Simulation summary

- TiNbAlC [P-3m1]: PBEsol cell parameter a 3.063 angstrom, c-axis length 13.77 angstrom
- InGaP₂ [Cm]: r2SCAN cell parameter a 13.50 angstrom, lattice constant b 3.986 angstrom, c-axis length 11.44 angstrom
- GaAlAs2 [P3m1]: PBEsol cell parameter a 4.010 angstrom, c-axis length 19.81 angstrom
- TiSiC₂ [P6₃mc]: PBEsol cell parameter a 3.221 angstrom, c-axis length 10.29 angstrom, calculated density 3.591 g/cm^3, ⟨dNN⟩ 1.914 angstrom, minimum distance between any two atoms 1.877 angstrom
- In3Ga2P2As3 [R3m]: r2SCAN cell parameter a 4.133 angstrom, c-axis length 50.87 angstrom
- In2O3 [Pbcn], Cl substituting for O (site 1 of 2), 1 in 24: r2SCAN cell parameter a 8.142 angstrom, lattice constant b 5.565 angstrom, c-axis length 5.649 angstrom, average distance from the impurity site to the 4 nearest atoms 2.523 angstrom, relative change in volume per atom 3.687 %
- BaPtSb [P-6m2]: PBEsol cell parameter a 4.535 angstrom, c-axis length 4.893 angstrom [measured: a = 4.535, c = 4.884 Å]
- cubic perovskite SrTiO₃, Ta on the Ti site (Ta_Ti), 1 in 7: PBEsol cell parameter a 3.913 angstrom, average distance from the impurity site to the 6 nearest atoms 1.970 angstrom, relative change in volume per atom 1.621 %
- Ti₂AlN [P6₃/mmc], Zn on the Al site (Zn_Al), 1 in 8: r2SCAN cell parameter a 2.983 angstrom, c-axis length 13.60 angstrom, average distance from the impurity site to the 12 nearest atoms 2.901 angstrom, relative change in volume per atom -0.024 %
- Li2TaNbO6 [R3], W substituting for Nb, 1 in 4: PBE cell parameter a 5.192 angstrom, c-axis length 13.90 angstrom, average distance from the impurity site to the 6 nearest atoms 1.961 angstrom, relative change in volume per atom -0.265 %
- c-Si, P on a lattice site (P_Si), 1 in 54: PBEsol cell parameter a 5.425 angstrom, average distance from the impurity site to the 4 nearest atoms 2.349 angstrom, relative change in volume per atom -0.490 %
- Sc₄GaN₅ [C2/m]: PBEsol cell parameter a 10.34 angstrom, lattice constant b 3.131 angstrom, c-axis length 7.644 angstrom, calculated density 4.898 g/cm^3, ⟨dNN⟩ 2.195 angstrom, β (conventional cell) 118.8 °
- AgAl5 [C2/m], Ga substituting for Al (next to 2 Ag and 10 Al), 1 in 30: r2SCAN cell parameter a 14.73 angstrom, lattice constant b 2.896 angstrom, c-axis length 4.792 angstrom, average distance from the impurity site to the 12 nearest atoms 2.848 angstrom, relative change in volume per atom 0.119 %
- Cu₂InGaO₄ [P3̄m1], Zn on the Cu site (Zn_Cu), 1 in 8: PBE cell parameter a 3.199 angstrom, c-axis length 11.69 angstrom, average distance from the impurity site to the 2 nearest atoms 1.911 angstrom, relative change in volume per atom 1.255 %
- hexagonal Pd2Ge [P-62m]: PBEsol cell parameter a 6.670 angstrom, c-axis length 3.444 angstrom, calculated density 10.72 g/cm^3, ⟨dNN⟩ 2.520 angstrom, avg. distance from Ge to its 9 NNs 2.583 angstrom [measured: a = 6.67 Å (C22), density 10.69 g/cm³ (Fe2P type, X-ray density)]
- Ge₄Si [C2/m]: PBEsol cell parameter a 13.20 angstrom, lattice constant b 3.991 angstrom, c-axis length 9.752 angstrom
- InAlN₂ [P3m1], C on the N site (C_N) (next to 4 Al), 25% C: PBE cell parameter a 3.364 angstrom, c-axis length 11.30 angstrom, average distance from the impurity site to the 4 nearest atoms 2.060 angstrom, relative change in volume per atom 4.293 %
- 4H-SiC [P63mc], Al substituting for Si (site 2 of 2), 1 in 16: PBE cell parameter a 3.107 angstrom, c-axis length 10.21 angstrom, average distance from the impurity site to the 4 nearest atoms 1.988 angstrom, relative change in volume per atom 1.024 %
- SiO₂ [C2]: PBE cell parameter a 7.663 angstrom, lattice constant b 12.06 angstrom, c-axis length 4.963 angstrom, β (conventional cell) 113.7 °
- In₂GaN₂As [C2], Si on the N site (Si_N) (next to 2 Ga and 2 In), 1 in 10: PBEsol cell parameter a 5.152 angstrom, lattice constant b 16.50 angstrom, c-axis length 3.494 angstrom, average distance from the impurity site to the 4 nearest atoms 2.459 angstrom, relative change in volume per atom 3.349 %
- Li₇BiO₆ [R3], Cl on the O site (Cl_O) (5-fold site), 1 in 12: PBEsol cell parameter a 5.728 angstrom, c-axis length 15.74 angstrom, average distance from the impurity site to the 5 nearest atoms 2.408 angstrom, relative change in volume per atom 7.935 %
- hexagonal NbSi₂, As on the Si site (As_Si), 16.7% As: r2SCAN cell parameter a 4.825 angstrom, c-axis length 6.606 angstrom, average distance from the impurity site to the 14 nearest atoms 2.881 angstrom, relative change in volume per atom 1.828 %
- CoFe [Cmmm]: PBEsol cell parameter a 2.778 angstrom, lattice constant b 3.979 angstrom, c-axis length 3.938 angstrom, calculated density 8.757 g/cm^3, ⟨dNN⟩ 2.410 angstrom, minimum distance between any two atoms 2.410 angstrom [measured: CoFe (phase not stated): density 8031 kg/m³]
- GaAlNP [P3m1], Sn on the Al site (Sn_Al) (3-fold site), 1 in 8: PBEsol cell parameter a 3.541 angstrom, c-axis length 11.50 angstrom, average distance from the impurity site to the 3 nearest atoms 2.290 angstrom, relative change in volume per atom 2.771 %
- HfPtSe₄ [C2/m]: PBE+D3(BJ) cell parameter a 13.66 angstrom, lattice constant b 3.717 angstrom, c-axis length 12.38 angstrom, calculated density 8.254 g/cm^3, ⟨dNN⟩ 2.575 angstrom, β (conventional cell) 118.1 °
- tetragonal rutile SnO₂: PBEsol cell parameter a 4.762 angstrom, c-axis length 3.206 angstrom, calculated density 6.886 g/cm^3, ⟨dNN⟩ 2.062 angstrom, minimum distance between any two atoms 2.062 angstrom [measured: a = 4.74, c = 3.187 Å (powder, room-temperature XRD), density 7 g/cm³ (288 to 298 K)]
- MgZn₂S₂Se [F222]: PBE cell parameter a 5.626 angstrom, lattice constant b 5.628 angstrom, c-axis length 16.86 angstrom, calculated density 3.709 g/cm^3, ⟨dNN⟩ 2.411 angstrom, avg. distance from Mg to its 4 NNs 2.456 angstrom
- W₂MoS₆ [P1]: PBE+D3(BJ) cell parameter a 3.156 angstrom, lattice constant b 6.296 angstrom, c-axis length 8.352 angstrom
- In₂PAs [Pmn2₁], Si on the As site (Si_As), 1 in 8: r2SCAN cell parameter a 4.218 angstrom, lattice constant b 7.359 angstrom, c-axis length 6.958 angstrom, average distance from the impurity site to the 4 nearest atoms 2.560 angstrom, relative change in volume per atom -0.196 %
- MgZnSi₂O₆ [R3], Sb on the Si site (Sb_Si) (site 1 of 2), 1 in 8: LDA cell parameter a 4.810 angstrom, c-axis length 13.57 angstrom, average distance from the impurity site to the 6 nearest atoms 2.083 angstrom, relative change in volume per atom 4.159 %
- hcp Y [P63/mmc], La substituting for Y, 1 in 36: PBEsol cell parameter a 3.600 angstrom, c-axis length 5.581 angstrom, average distance from the impurity site to the 12 nearest atoms 3.559 angstrom, relative change in volume per atom 0.368 %
- Sc3AlN4 [P21/m]: PBEsol cell parameter a 5.368 angstrom, lattice constant b 3.096 angstrom, c-axis length 10.25 angstrom, calculated density 4.306 g/cm^3, ⟨dNN⟩ 2.160 angstrom, β (conventional cell) 99.61 °